First-principles data

Within r2SCAN on r2SCAN+rVV10 geometries, the reaction Si-O + HCl → Si-Cl + H-O of one molecule with one Si-O bond in phosphosilicate glass (PSG) with P:Si = 1:8 (Si32P4O74 model) (for one representative 1.62 Å Si–O bond, attacked Si coordinated by 4 O, leaving O by 2 Si, Si–O–Si angle 141°) (remark: not checked against measurements; the glass is a bond-switching model) is found to have an energy of the pre-reaction complex relative to the gas-phase molecule and the bare glass of 0.39 eV.
Within DFT-r2SCAN, cleavage through a sheet of interstitial H in the (111) plane of Ge (germanium) [Fd-3m, #227] (H coverage 3.58 atoms nm⁻² or 1 per 2 primitive 1×1 cells, no net cell charge, cleavage through a 2.46 Å interlayer gap, H on the relaxed free surface after separation) is found to have a Bader charge on H of -0.30 e, a shortest hydrogen-germanium distance of 1.542 angstrom, a height of hydrogen relative to the outermost substrate atom of 1.49 angstrom and a H site moment, m(H) of 0.00 μ_B.
Within ωB97M-V//ωB97X-D3(BJ), dissociative electron capture by gaseous RhCl3 to give RhCl2 + Cl⁻ (remark: not checked against measurements; a ground state's spin is unsure) is found to have a thermochemical threshold at 0 K of -1.65 eV.
Within RPBE + transition-state theory with a kT/h prefactor, an O vacancy near the interface of SiO2 on Si(001) (model 2) (1.4 Å into the Si from interface 1, total charge 0, reaction: Si-Si + H2 → Si-H + H-Si) (remark: one path at one site in one model; may include a change elsewhere in the stack; not checked against measurements) is found to have a decadic logarithm of the ZPVE-corrected rate constant of the reverse reaction in s⁻¹ at 125 °C of -7.1 and a decadic logarithm of the ZPVE-corrected rate constant of the reverse reaction in s⁻¹ at 400 °C of 1.3.
yttrium aluminum germanide (YAl2Ge2) [P-3m1, #164] was studied in DFT-r2SCAN, where its a equals 4.239 angstrom and its unit cell dimension c equals 6.656 angstrom. When it is measured, a = 4.205, c = 6.699 Å (diffraction).
gaseous Co(guan)2 (guan: N,N'-diisopropyl-2-dimethylamidoguanidinato) was studied in PBE0-D3(BJ) (remark: a ground state's spin is unsure), where its dipole moment of the molecule, μ equals 0.12 D, its HOMO level equals -5.42 eV, its theoretical energy difference between the LUMO and the HOMO equals 5.17 eV, its ZPE equals 1520.8 kJ/mol, its standard entropy S° at 298 K equals 838 J/(mol K) and its harmonic wavenumber of the strongest infrared band equals 1528 cm-1.
initially bare MgO(100), after adsorbing 0.7 HBr per nm² (1.41 nm² cell) was studied in HSE06//r2SCAN+rVV10, where its shift of the vacuum level from the unmodified surface, relative to the potential deep in the slab equals 1.03 eV.
An O atom (bonded to 1 In, 1 Ga and 1 Zn at 1.86 to 2.14 Å) in non-crystalline In–Ga–Zn oxide with [In]:[Ga]:[Zn] = 2:1:1 (pristine structure from quench run 6) was studied in r2SCAN with semicore states (remark: such values missed their lab check; a learned potential made the glass; the sign means little, as η is near 1), where its electric quadrupole coupling constant C_Q of the O-17 nucleus equals 4.82 MHz.
An F atom (bonded to Mo, and to Al of the surface) of intact adsorbed MoF6 on am-Al2O3 with a surface OH concentration of 7.2 per nm² (adsorbed at an areal density of 0.90/nm²) was studied in PBEsol ΔSCF on r2SCAN+rVV10 geometries (remark: not checked against measurements; one small patch, and a learned potential made the glass; the surface is metastable, as it has a lower form; includes a rearrangement of the slab; at best metastable, as a reacted form is lower; a bond of the surface opens), where its ΔE_B(F 1s) relative to Mo-bonded F in MoF6 gas equals -2.76 eV.
the reaction 2 Ni(acac)2(g) + 7 Al(CH3)3(g) + 4 H2(g) → Ni2Al3(s) + 4 AlH2(acac)(g) + 21 CH3(g) (acac: acetylacetonate) was studied in CCSD(T) with measured sublimation enthalpies and rev-vdW-DF2's formation energy of the solid, where its heat of reaction at 298 K (ΔH) equals 27.04 eV.
The model's 51 O atoms bonded to three Al in the amorphous Al2O3 in a stack of amorphous InGaZn4O7 with an amorphous Al2O3 overlayer was studied in PBEsol on HSE06 geometries (remark: atoms' shifts narrowly missed their lab check; one small model of the interface; includes this model's interface dipole), where its mean initial-state O 1s binding energy shift relative to the average in the amorphous InGaZn4O7 interior equals -0.80 eV, its minimum O 1s binding-energy shift in the initial-state approximation, referenced to the mean line inside the amorphous InGaZn4O7 layer equals -1.89 eV and its upper end of the range of initial-state O 1s binding-energy shifts from the average line inside the a-InGaZn4O7 equals 0.21 eV.
Within r2SCAN+rVV10, a top Zr atom (originally bonded to 6 F) carrying 2 Cl (the surface has 2 F fewer) on β-ZrF4(100) surface (simulation cell with a 1.54 nm² cross-section parallel to the surface) is found to have a Zr Bader charge of 2.71 e, a summed ligand Bader charge of -1.17 e, a Zr atom outward displacement of 0.06 angstrom, a shortest Zr–surface bond length of 2.12 angstrom and a number of surface bonds retained by the Zr atom of 5.